ordered CdSe0.5S0.5 (space group P-4m2, no. 115), 1:1 superlattice
functional: PET-OMat-S (machine-learned potential)
atomic volume: 28.0 Å³/atom

BaLaBS4 (space group C2/m, no. 12)
functional: r²SCAN
atomic volume: 24.7 Å³/atom

smithsonite (zinc carbonate), -3% (11-20) biaxial strain
functional: PBE0
calculated min. direct gap: 7.609 eV

La-Ni-Sn compound LaNi4Sn (space group Cmmm, no. 65)
functional: r²SCAN
density of states N(E) averaged over approximately E_F ± 0.2 eV: 0.734 states/eV per atom

4H-silver (space group P6_3/mmc, no. 194), +1% (0001) biaxial strain
functional: GFN1-xTB (tight binding)
atomic volume: 19.1 Å³/atom
measured: unstrained Ag (P63/mmc): volume = 18.04 Å³/atom (diffraction)

PtFe2Ni (space group R-3m)
functional: r²SCAN
net magnetization: 1.75 μB per atom

LiSc2TaO6 (space group P21/c)
functional: r²SCAN
Sc-site bond length averaged over the 8 nearest neighbours: 2.351 Å

niobium cobalt nickel silicide Nb2Co3NiSi4 (space group C222, no. 21)
functional: rMS-RPBEl
net magnetization: 0.05 μB per atom

ordered ZrMoAl0.75Ga0.25 (space group Amm2, no. 38)
functional: r²SCAN
longest Ga bond length in the first coordination shell: 2.867 Å

Ga2AlNAs2 (space group I-4m2), at 2.5 GPa
functional: r²SCAN
calculated band gap: 0.41 eV

MgZn3S4 (space group P-43m)
functional: r²SCAN
remark: without LO-TO splitting
highest optical phonon frequency at Γ: 365 cm^-1

WPt3S8 (space group P-3m1)
functional: rev-vdW-DF2
density of states N(E) averaged over approximately E_F ± 0.4 eV: 0.176 states/eV per atom

SnGe2 (space group P-3m1), -0.5% biaxial strain in the (0001) plane
functional: r²SCAN+SOC
atomic volume: 26.6 Å³/atom

ordered Cs0.25Rb0.75Sr0.5Ca0.5As (space group Fmm2, no. 42)
functional: rev-vdW-DF2
conduction-band effective mass: 0.21 m_e

vacancy-ordered double perovskite cesium tellurium bromide
functional: r²SCAN
atomic volume: 37.6 Å³/atom
measured: volume = 35.85 Å³/atom (diffraction)

alpha-bismuth oxide (space group P2_1/c, no. 14), -0.8% (001) biaxial strain
functional: r²SCAN
remark: without LO-TO splitting
highest optical phonon frequency at Γ: 543 cm^-1

ordered Mg0.25Zn0.75Se0.75Te0.25 (space group P3m1, no. 156), -0.5% (11-20) biaxial strain
functional: PBEsol
elastic strain energy: 0.364 meV per atom
half-trace of the in-plane stress tensor (compression negative): -0.472 GPa

scandium indium yttrium nitride Sc3In2YN6 (space group P-3m1, no. 164)
functional: PBEsol
frequency of the lowest Γ-point optical mode (negative values denote imaginary frequencies): 75.22 cm^-1
average high-frequency dielectric constant: 9.795
average κ_L at 300 K: 9.458 W m⁻¹ K⁻¹
phonon thermal conductivity κ_ph in the plane normal to c at 300 K: 10.76 W m⁻¹ K⁻¹
directionally averaged lattice thermal conductivity at 300 K without isotope scattering: 9.464 W m⁻¹ K⁻¹
direction-averaged n(0): 3.130

SnSi5C6 (space group P3m1, no. 156)
functional: G0W0+BSE
binding energy of the lowest zero-momentum exciton: 0.207 eV
n(589 nm) with excitonic effects: 2.683

ordered Ga0.2Al0.8P0.2As0.8 (space group Imm2, no. 44), under an applied pressure of 3 GPa
functional: r²SCAN
remark: without LO-TO splitting
highest optical phonon frequency at Γ: 450 cm^-1

cadmium indium oxide Cd3In2O6 (space group R3m, no. 160)
functional: PBEsol+D3
ΔH_f: -1.44 eV atom⁻¹

low-pressure magnesium boron nitride
functional: AM05
atomic volume: 12.4 Å³/atom
measured: volume = 12.46 Å³/atom (diffraction)

CsK2ScP2O8 (space group P-3m1, no. 164)
functional: SevenNet-l3i5 (machine-learned potential)
frequency of the lowest Γ-point optical mode (negative values denote imaginary frequencies): 45.14 cm^-1

ordered In0.25Ga0.75Te0.75Se0.25 (space group P3m1, no. 156)
functional: rVV10
frequency of the lowest Γ-point optical mode (negative values denote imaginary frequencies): 16.52 cm^-1

ordered Si0.25Ge0.75O2 (space group P-4, no. 81), +1.2% (001) biaxial strain
functional: PBEsol
frequency of the lowest Γ-point optical mode (negative values denote imaginary frequencies): 38.28 cm^-1

WTe3Se8 (space group R-3m, no. 166), under an applied pressure of 4 GPa
functional: HISS
density of states N(E) averaged over approximately E_F ± 0.4 eV: 0.281 states/eV per atom

Li2TlAsO4 (space group I-42m)
functional: RPA@r²SCAN
ΔH_f: -1.76 eV atom⁻¹

ordered Cd0.4Zn0.6Se0.6Te0.4 (space group R3m, no. 160), biaxially strained by +1% in the (11-20) plane, cell otherwise fixed
functional: HISS+SOC
calculated min. direct gap: 0.888 eV
elastic strain energy: 2.127 meV per atom
half-trace of the in-plane stress tensor (compression negative): 1.231 GPa

ordered Sn0.25Si0.25Ge0.5 (space group P3m1, no. 156), +1.5% strain applied along the [1-100] axis
functional: PBEsol
remark: without LO-TO splitting
highest optical phonon frequency at Γ: 383 cm^-1

cobalt manganese boride CoMn3B2 (space group Fmm2, no. 42), lattice fixed to that of PdMn3B2
functional: r²SCAN
remark: without LO-TO splitting
highest optical phonon frequency at Γ: 497 cm^-1

Ti2Ge (space group Fmmm)
functional: PET-OMat-S (machine-learned potential)
highest Gamma-point phonon wavenumber of the calculated cell: 334.2 cm^-1

V4N2PAs (space group P-6m2, no. 187)
functional: PBEsol
atomic volume: 11.0 Å³/atom